First-principles data

MnP-type PdGe (Pnma) by HSE06 → atomic volume 16 Å^3/atom; vs measured: volume = 15.75 Å³/atom (diffraction)
Co$_2$Si$_2$Zr (I4/mmm) by PBEsol → atomic volume 13 Å^3/atom
YLuAg2Te4 (P-3m1), 2 + 2 superlattice by HSE06 → atomic volume 29 Å^3/atom
Cr$_3$Mo$_3$Si$_2$ (R$\bar{3}$), m/n superlattice, m = 2, n = 2 by r2SCAN → atomic volume 13 Å^3/atom
Ag$_2$SSe$_2$Si (Cmc2$_1$) by r2SCAN → atomic volume 23 Å^3/atom
ordered IrRh$_2$Al$_{1.5}$Ga$_{1.5}$ (Pmmm), m/n superlattice, m = 2, n = 2 by HSE12s → atomic volume 13 Å^3/atom
BaCaMgSr (Pmm2), m/n superlattice, m = 3, n = 3 by OFR2 → atomic volume 44 Å^3/atom
Hf$_6$PdPt (Pm$\bar{3}$) by PBEsol → atomic volume 19 Å^3/atom
ordered Hf$_3$Sn$_{0.5}$Ge$_{0.5}$N (C2/m), m/n superlattice, m = 2, n = 2 by r2SCAN → atomic volume 17 Å^3/atom
Pd$_2$V (Immm) by HSEsol+SOC → atomic volume 14 Å^3/atom; vs measured: volume = 14.18 Å³/atom (diffraction)
BiNi$_3$ (Pm$\bar{3}$m) by PBEsol → atomic volume 13 Å^3/atom
ordered Mo$_{0.5}$W$_{0.5}$Pt$_2$Pd$_2$ (P2$_1$/m), m/n superlattice, m = 2, n = 2 by PBEsol → atomic volume 15 Å^3/atom
AuPdV (Pmmm), m/n superlattice, m = 1, n = 1 by rMS-RPBEl → atomic volume 15 Å^3/atom
AgAu (P4/mmm), m/n superlattice, m = 3, n = 3 by SG4 → atomic volume 17 Å^3/atom
CoNiSi (Pnma) by PBEsol → atomic volume 10 Å^3/atom
NaLaNiCuAs2 (P-6m2), 2 + 2 superlattice by HSE06 → atomic volume 20 Å^3/atom
TiVB2 (P21/c), 2 + 2 superlattice by r2SCAN → atomic volume 10 Å^3/atom
ordered HfAuIn$_{0.5}$Ga$_{0.5}$ (R3m), m/n superlattice, m = 1, n = 1 by HSE12 → atomic volume 21 Å^3/atom
alpha-cristobalite silica (P4$_1$2$_1$2) by HSE06 → atomic volume 15 Å^3/atom; vs measured: volume = 14.40 Å³/atom (338 K, diffraction)
CaBrCl (P-421m), 2 + 2 superlattice by PBEsol → atomic volume 30 Å^3/atom
TaV$_5$ (P$\bar{3}$m1) by PET-OMat-S (machine-learned potential) → atomic volume 14 Å^3/atom
ordered YSi$_{1.5}$Ge$_{1.5}$ (Amm2), m/n superlattice, m = 1, n = 1 by r2SCAN → atomic volume 20 Å^3/atom
CoGe$_2$Ni$_3$ (P4mm) by r2SCAN → atomic volume 12 Å^3/atom
AuCuSn (I4/mmm) by PBEsol → atomic volume 18 Å^3/atom